We ran HSE06 hybrid DFT on Mg3Hf2TiIr3Al3 (space group Imm2) (+0.75% equibiaxial strain in (001)) and found that its computed min. direct gap is 1.774 eV.
When Na2BeGeSeS3 (space group P1) is calculated with r2SCAN meta-GGA, the one-third of the trace of the high-frequency dielectric tensor is 4.635 and the isotropically averaged refractive index n(λ → ∞) is 2.153.
We ran DFT-LDA on SrSnSe2 (space group R-3m) and found that its hole effective mass m_h* harmonically averaged over directions is 0.298 m_0.
When In4GaAsSb4 (space group Imm2) is calculated with DFT (PBEsol), the wavenumber of the lowest-lying optical phonon at the Brillouin zone centre (negative if imaginary) is 32.66 cm⁻¹.
We ran DFT (PBEsol) on AuAsTe4 (space group C2/m) and found that its wavenumber of the lowest-lying optical phonon at the Brillouin zone centre (negative if imaginary) is 47.18 cm⁻¹.
We ran DFT (PBEsol) on AuBSe2 (space group I-42d) (remark: without LO-TO splitting) and found that its highest optical phonon frequency at Γ is 556 cm⁻¹.
When W2SeS2Te (space group Cm) (+1% strain applied along the [001] axis) is calculated with r2SCAN+rVV10, the V/N is 20.8 A^3/atom.
When SbRuF6 (space group R-3) is calculated with DFT (PBEsol), the bulk modulus B_0 is 16 GPa.
When InGa2Al2P5 (space group Imm2) is calculated with r2SCAN meta-GGA, the a is 3.921 Å, the b-axis length is 3.924 Å, the c-axis length is 27.82 Å, the ρ_calc is 3.594 g/cc and the nearest-neighbor distance averaged over all atoms is 2.389 Å.
We ran HISS on NbIrCuAl (space group F-43m) and found that its computed E_g is 0.70 eV.
When CuAl2O4 (space group Fd-3m) is calculated with SOGGA, the formation energy is -2.28 eV atom⁻¹. In experiments on CuAl2O4 (Fd-3m), the formation enthalpy is -1824 kJ/mol (powder, DSC of the reaction with CO).
We ran r2SCAN meta-GGA on BaCrF6 (space group R-3m) (+1% biaxial strain in the (0001) plane) and found that its maximum atom-resolved spin moment is 1.783 Bohr magnetons, its strain energy E_s is 1.177 meV/atom and its half-trace of the in-plane stress tensor (compression negative) is 1.226 GPa.